[PBEsol] Ni₂AgSn, slab model of the (100) surface, about 9 Å thick ({0001} on the underlying hexagonal axes), with Bi for the outermost Sn: calculated band gap = 0.0 eV
[PBEsol] tetragonal Cd₃Zn₃S₄Se₂ [P-4m2, #115], neutral Va_Se, 24-atom cell, from the pure elements: formation energy = 2.7 eV
[HSEsol] Au6Ag [P4/mmm], Pt substituting for Au (12-fold site), 1 in 24: density of states within about 0.4 eV of the Fermi level = 0.226 states/eV per atom
[HSE06+D3(BJ)] 6R-TaS₂: density of states within about 0.4 eV of the Fermi level = 0.407 states/eV per atom
[LDA] monoclinic Ga₂AlAs₃ [Cc, #9]: mean electron effective mass = 0.05 m_e
[rigid-ion Morse (force field)] tetragonal ordered Ba₀.₅Sr₀.₅ZrO₃ [I-42m, #121]: elastic constant C44 = 77.80 GPa, Poisson's ratio (Hill average) = 0.244, longitudinal speed of sound in a polycrystal = 7.080 km/s, transverse speed of sound in a polycrystal = 4.121 km/s, elastic Debye temperature = 558.0 K
[r²SCAN] cubic Ti₃In [Pm-3n, #223]: lattice constant a = 5.233 Å
[HSE06] BeZnTe2 [P3m1], (11-20) surface, 8.2 Å film: mean distance to the nearest neighbour = 2.450 Å, distance between the film's outermost nuclei = 6.904 Å, shortest distance between two atoms = 2.365 Å
[MACE-MPA-0 (machine-learned potential)] Sn2Ge3SiN8 [R3m], neutral Ge vacancy, 28-atom cell, from the pure elements: formation energy = 5.9 eV
[r2SCAN+SOC] BaPt4Ge12 [Im-3]: density of states within about 0.4 eV of the Fermi level = 0.474 states/eV per atom
[PBEsol] tetragonal K₂MnCl₄Br₂(101) surface [I4/mmm, #139], 17.0 Å film: surface energy = 0.1 J/m2
[PBEsol] 4H-SnS2 [P63mc]: calculated widest gap near the Fermi level = 1.123 eV, calculated gap between filled and empty levels = 1.123 eV; vs measured: band gap = 2.22 eV (4-layer polytype, optical absorption)
[PET-OMAD-S (machine-learned potential)] monoclinic ordered In₀.₆₂₅Al₀.₃₇₅Sb [Pm, #6], neutral Va_In (site 4 of 5), 32-atom cell, from the pure elements: formation energy = 2.3 eV
[optPBE-vdW] Nb8MnReMo2 [C2/m] (remark: doubtful: it includes the strain energy of another functional's geometry): formation energy = -0.1 eV/atom
[r²SCAN] orthorhombic WAs [Cmcm, #63]: lattice constant a = 3.265 Å, lattice constant b = 9.012 Å, lattice constant c = 12.94 Å, density = 13.55 g/cm³, mean distance to the nearest neighbour = 2.574 Å, mean distance from W to its 5 nearest neighbours = 2.596 Å
[r2SCAN+D3(BJ)] monoclinic ScTaS₄ [P2/m, #10], isolated sheet, 3 layers: cleavage energy = 0.4 J/m2